DFT results

We ran HSE on Ta₃ZrW₂ intermetallic (space group P4/mmm) (ε_[001] = +2%, uniaxial) and found that its atomic volume is 18.1 Å3/atom. We ran PET-OMat-S (machine-learned potential) on c-Zr₃N₄ and found that its atomic volume is 11.2 Å3/atom. In the lab, it shows a volume of 10.94 Å³/atom (diffraction).